{"compound": "L12 Pt₃Pb", "space_group": "No. 221", "method": "PBEsol", "lowest optical phonon at the zone centre (negative if imaginary) [cm⁻¹]": 84.50}
{"compound": "trigonal HfTaNb", "space_group": "No. 156", "experiment": "HfTaNb (alloy, Im-3m): Debye temperature = 189 K (calorimetric, relaxation calorimetry)", "method": "PBEsol", "elastic Debye temperature [K]": 239.6}
{"compound": "tetragonal AgPN₂", "space_group": "No. 122", "method": "PBEsol", "calculated smallest direct gap [eV]": 2.644}
{"compound": "hexagonal Ta₃Mo₃Ge₂Si", "space_group": "No. 189", "method": "SevenNet-0 (machine-learned potential)", "bulk modulus [GPa]": 178}